Computed values

Ba₂ZrS₂Se₂ (I4/mmm, tetragonal) was studied in GGA-PBEsol, where its bulk modulus equals 58 GPa.
ScHfN₂ (R3̄m, rhombohedral) was studied in GGA-PBEsol, where its ħω_p,c equals 6.816 eV, its mean ρ0 × λ over crystal directions equals 10.24 10⁻¹⁶ Ω m², its ρ0λ within the basal plane equals 10.31 10⁻¹⁶ Ω m², its (ρλ)_c equals 10.11 10⁻¹⁶ Ω m², its relative total energy (P4/mmm phase taken as zero) equals 4.62 meV atom⁻¹ and its Poisson's ratio (Hill) equals 0.200.
Within r²SCAN, Ag₂AcScSe₄ (P2/m, monoclinic) is found to have a volume of 25 A^3/atom.
Hf₃TaCN₃ (Pmm2, orthorhombic) was studied in PET-OMAD-S (machine-learned potential), where its volume equals 11 A^3/atom.
PtAuBi₃ (P2₁/m, monoclinic) (in the NiAuBi₃ lattice) was studied in HISS, where its density of states N(E) averaged over approximately EF ± 0.2 eV equals 0.343 states/eV per atom.
Within r²SCAN, ordered IrIn₀.₅Ga₀.₅ (P4/mmm, tetragonal) is found to have a density of states N(E) averaged over approximately EF ± 0.2 eV of 0.293 states/eV per atom.
Within SevenNet-l3i5 (machine-learned potential), Ti3Ge2Si4 (C222) is found to have a bulk modulus of 139 GPa.
Experiment gives unstrained KTe (P63/mmc) a volume of 42.70 Å³/atom (diffraction). Within PET-MAD-S 1.6 (machine-learned potential), KTe (Pbam) (-2.4% biaxial strain in the (001) plane) is found to have a volume of 34 A^3/atom.
Zr₂Si (I4/mcm, tetragonal) (ε_biax = +1.6% in the (001) plane, all other strains zero) was studied in mBEEF, where its density of states N(E) averaged over approximately EF ± 0.2 eV equals 0.455 states/eV per atom, its strain energy equals 9.046 meV atom⁻¹ and its average in-plane stress (tensile positive) equals 4.751 GPa.
ScAuAg (I4mm, tetragonal) was studied in rev-vdW-DF2, where its volume equals 18 A^3/atom.
KInCl₃ (R3, rhombohedral) was studied in WC, where its volume equals 31 A^3/atom.
Within GGA-PBEsol, TaRuCoPt (P2/m, monoclinic) is found to have a density of states N(E) averaged over approximately EF ± 0.4 eV of 0.773 states/eV per atom and a highest Γ-point phonon frequency of the simulation cell of 251.8 cm⁻¹.
In experiments on unstrained TiSe2 (hexagonal, P-3m1), the density is 5.26 g/cm³. Within r²SCAN, TiSe₂ (Pbcn, orthorhombic) ((001)-plane biaxial strain: -0.8%) is found to have an a-axis lattice constant of 5.681 angstrom, a unit cell dimension b of 7.323 angstrom, a unit cell dimension c of 6.301 angstrom, a mass per unit volume of 5.214 g/cm³, a mean nearest-neighbour distance of 2.463 angstrom and a min. Ti–1NN distance of 2.463 angstrom.
CdZrAg (P6₃/mmc, hexagonal) was studied in HSE (remark: without LO-TO splitting), where its highest phonon wavenumber at q = 0 (without LO–TO splitting) equals 221 cm⁻¹.
MgAg₂SnS₄ (I4̄2m, tetragonal) was studied in TPSS, where its calculated Eg equals 0.7 eV.
CdAgCl₃ (P3̄1m, trigonal) (in the MgAgCl₃ lattice) was studied in GW (G₀W₀@r2SCAN), where its calculated Eg equals 4.3 eV.